## (110)-oriented AlMoTi2 surface (Fm-3m), film 8.9 angstroms in thickness
GGA-PBEsol results
surface energy γ: 2.3 J m⁻²

## gold (Au) (Im-3m)
rSCAN results
DOS near E_F (about ±0.2 eV): 0.264 states/eV per atom
average Fermi velocity: 14.97 10⁵ m/s

## (11-20)-oriented SnSi5 surface (P3m1), H-terminated 8.0 Å slab
revTPSS results
ionization potential: 4.8 eV

## LaFeO3 (Pm-3m)
GGA-PBEsol results
DOS near E_F (about ±0.4 eV): 0.491 states/eV per atom
spin polarization ratio near the Fermi energy: -62.05 %
largest atomic spin magnetic moment: 2.424 μ_B
expt.: LaFeO3 (orthorhombic perovskite, Pnma): ordered moment 4.6 μB (for Fe)

## HfMoCN (P3m1), (11-20) surface, 4.5 Å film
r2SCAN meta-GGA results
work function: 3.8 eV

## WMoSe2Te2 (P3m1), Sb substituting for W, 1 in 4
r²SCAN+D3(BJ) results
a: 3.475 angstrom
unit-cell edge length c: 13.59 angstrom
mean distance between the dopant and its 6 nearest neighbours: 2.854 angstrom
relative change in mean atomic volume: 3.479 %

## TiGe2O6 (C2), (001) surface, 11.7 Å film
LDA+U results
computed E_g^dir: 3.942 eV

## Mg3CdZn4O8 (Pm)
HSE06@PBE results
computed largest spacing between adjacent energy levels near the Fermi level: 3.027 eV
computed E_LUMO − E_HOMO: 3.027 eV

## barium disulfide (BaS2) (C2/c)
MACE-MPA-0+D3(BJ) (machine-learned potential) results
formation energy: -1.6 eV atom⁻¹

## MnNiTe2 (P-3m1)
WC results
computed band gap: 0.0 eV

## AlInO3 (R-3c)
GGA-PBE results
electron effective mass m*: 0.26 m₀

## Bi2ZnAlCu12 (P-6m2)
GGA-PBEsol results
formation energy: 0.1 eV atom⁻¹

## ZnMgSi2N4 (Pc)
GGA-PBE results
remark: doubtful: it includes the strain energy of another functional's geometry
excess enthalpy over a mechanical mixture of Pna21 ZnSiN2 and Pna21 MgSiN2: -4.225 meV/atom

## (010)-oriented NbTi2Hf2N5 surface (Imm2), film 8.8 angstroms in thickness
r2SCAN meta-GGA results
remark: doubtful: it includes the strain energy of another functional's geometry
surface energy γ: 1.5 J m⁻²

## BeGePAs (R3m), (11-20) surface, 3.8 Å film
DFT-LDA results
electron affinity χ: 4.5 eV

## SnSi3CGe3 (P3m1), neutral Ge-on-Sn antisite, 32-atom cell
r2SCAN meta-GGA results
DOS near E_F (about ±0.4 eV): 0.063 states/eV per atom

## Ba2Ni5Ge4 (C2/m)
PET-OMAD-S (machine-learned potential) results
cell volume per atom: 19 Å^3/atom

## hafnium(IV) sulfide (HfS2), free-standing 2D crystal
r²SCAN+rVV10 results
ionization potential: 6.7 eV

## (0001)-oriented AlGaO3 surface (R-3), film 8.9 angstroms in thickness
DFT-LDA results
ionization potential: 6.9 eV

## (110)-oriented B2 FeCo surface, film 11.9 angstroms in thickness
DFT-LDA results
net magnetization: 2.2 μB per atom

## (001)-oriented ReSTe surface (F-43m), film 15.3 angstroms in thickness
SevenNet-0 (machine-learned potential) results
surface energy γ: 0.3 J m⁻²

## (0001)-oriented C40 niobium disilicide surface (P6_422), film 11.0 angstroms in thickness
GGA-PBE results
surface energy γ: 2.3 J m⁻²

## manganese ditelluride (MnTe2) (Pa-3)
revPBE results
DOS near E_F (about ±0.4 eV): 0.674 states/eV per atom
spin polarization ratio near the Fermi energy: -16.00 %
largest atomic spin magnetic moment: 3.381 μ_B
expt.: ordered moment 5 μB (pyrite, for Mn)

## (010)-oriented β-NaFeO2-type zinc germanium dinitride surface, film 6.5 angstroms in thickness
HSE06@PBE results
computed band gap: 2.7 eV
expt.: bulk ZnGeN2 (orthorhombic, Pna21): band gap 3.3 eV